Calculated properties

- TiCu2 intermetallic in #63: DFT-r2SCAN average volume per atom 13 Å³ per atom
- Li2EuGeSe2S2 in #5: DFT-r2SCAN average volume per atom 22 Å³ per atom
- cobalt nickel germanide (CoNiGe4) in #166: DFT-r2SCAN average volume per atom 15 Å³ per atom
- Zr2VMn3 intermetallic in #166: DFT-r2SCAN average volume per atom 17 Å³ per atom
- cupric oxide in #12: r2SCAN+U average volume per atom 10 Å³ per atom [lab value: CuO (C2/c): volume = 10.13 Å³/atom (diffraction)]
- LaPdSiN in #129: DFT-r2SCAN average volume per atom 17 Å³ per atom
- silver gallium selenide (Ag2GaSe3) in #9: r2SCAN+rVV10 average volume per atom 25 Å³ per atom
- La8Co2Ag3 intermetallic in #12: DFT-r2SCAN average volume per atom 30 Å³ per atom
- CuAl intermetallic in #8: DFT-r2SCAN average volume per atom 13 Å³ per atom [lab value: CuAl (C2/m): volume = 14.03 Å³/atom (diffraction)]
- titanium cobalt ruthenium boride (Ti9Co2Ru18B8) in #127: DFT-r2SCAN average volume per atom 12 Å³ per atom
- lead iodate in #60: r2SCAN+rVV10 average volume per atom 15 Å³ per atom
- dioxygen monofluoride in #8: r2SCAN+rVV10 average volume per atom 13 Å³ per atom
- LaPdCuAl5 intermetallic in #44: DFT-r2SCAN average volume per atom 18 Å³ per atom
- rubidium cerium scandium sulfide (Rb3CeSc2S6) in #12: r2SCAN+rVV10 average volume per atom 26 Å³ per atom
- cesium silver calcium bromide (Cs2Ag2CaBr6) in #12: r2SCAN+rVV10 average volume per atom 35 Å³ per atom
- tantalum molybdenum gallium carbide (TaMo3Ga2C2) in #156: DFT-r2SCAN average volume per atom 14 Å³ per atom
- Sc5HfIn3 intermetallic in #193: DFT-r2SCAN average volume per atom 23 Å³ per atom
- La5AuIn2 intermetallic in #55: DFT-r2SCAN average volume per atom 32 Å³ per atom
- cesium sodium vanadium bromide (CsNaV2Br8) in #148: r2SCAN+U+rVV10 average volume per atom 33 Å³ per atom
- Fe4Ni5 intermetallic in #71: DFT-r2SCAN average volume per atom 11 Å³ per atom
- rubidium silver selenide (RbAgSe4) in #19: r2SCAN+rVV10 average volume per atom 28 Å³ per atom [lab value: volume = 29.03 Å³/atom (diffraction)]
- scandium titanium telluride (ScTi4Te8) in #166: r2SCAN+rVV10 average volume per atom 27 Å³ per atom
- Li4PtTiO6 in C2: DFT-r2SCAN average volume per atom 9 Å³ per atom
- titanium palladium arsenide (Ti6PdAs2) in #189: DFT-r2SCAN average volume per atom 16 Å³ per atom